Simulation summary

With r²SCAN+U, we obtain for Cs2CrTiCl6 (C2/m) a formation energy of -1.95 eV/atom.
Calculations on the rubidium palladium oxide Rb2PdO2 (Immm) with PBE yield a volume of 18.7 Å³/atom.
Calculations on Li6Hg2S5 (Fmm2) with r2SCAN yield a density of 3.62 g/cm³ and a cohesive energy of 3.03 eV/atom.
With r2SCAN, we obtain for the Ca-Y-Ir compound Ca5YIr2 (P2/c) a volume of 29.8 Å³/atom.
Calculations on the sodium cobalt fluoride NaCoF3 (P21/c) with r²SCAN+U yield a magnetic moment of 0.00 μB/atom.
Calculations on the cesium gold arsenide CsAu2As (I41/amd) with r2SCAN yield a density of 6.31 g/cm³ and a cohesive energy of 2.99 eV/atom.
Calculations on SeOF2 (seleninyl difluoride) (Pca21) with r²SCAN+D4 yield a theoretical band gap of 4.56 eV.
With PBE, we obtain for MgIn3 (P63/mmc) a volume of 25.7 Å³/atom.
In experiments on LuBO3 (phase not stated), the density is 6.9 g/cm³. Calculations on LuBO3 (lutetium orthoborate) (Cm) with r2SCAN yield a density of 7.51 g/cm³, an energy above competing phases of 88 meV/atom and a cohesive energy of 7.05 eV/atom.
Calculations on the La-Rh compound LaRh5 (P6/mmm) with r2SCAN yield a density of 10.48 g/cm³, a cohesive energy of 5.52 eV/atom and a states at Fermi level of 1.15 per eV per atom.
In experiments on BaTiO3 (P4mm), the formation enthalpy is -1659.8 kJ/mol, or -3.4405 eV/atom (298 K). With r2SCAN, we obtain for tetragonal BaTiO3 (P4mm) a formation energy of -3.41 eV/atom.
In experiments on YB4 (P4/mbm), the bulk modulus is 185 GPa (powder, high-pressure X-ray diffraction). With PBEsol, Reuss's bound at 300 K, we obtain for YB4 (P4/mbm) a Reuss bulk modulus at 300 K by PBEsol of 177.1 GPa.